W2SSeTe2 (space group P3m1, trigonal), +1.5% biaxial strain in the (0001) plane by rev-vdW-DF2 => volume 22.7 Å³ per atom
MgAl$_2$HfO$_6$ (space group Pmma), ordered, space group Pmma, 67% unlike pairs by PBE => volume 9.7 Å³ per atom
CsRbPtCl6 (space group F-43m) by PET-MAD-S 1.6 (machine-learned potential) => volume 29.3 Å³ per atom
WMoTe$_4$ (space group P-3m1), (0001)-plane biaxial strain: -1% by rev-vdW-DF2 => volume 25.0 Å³ per atom
MgZnSSe (space group P3m1), (0001)-plane biaxial strain: -1.5% by PET-OMAD-S (machine-learned potential) => volume 22.0 Å³ per atom
PdAsSe (space group Immm), under 10 GPa by PBE+D3(BJ) => volume 16.6 Å³ per atom [observed: PdAsSe (P213) at ambient pressure: volume 18.87 Å³/atom (diffraction)]
TiGe (space group F-43m), under 4 GPa by PET-OMAD-S (machine-learned potential) => volume 22.7 Å³ per atom
MgSnO2 (space group Imma), at 2 GPa by rev-vdW-DF2 => volume 16.4 Å³ per atom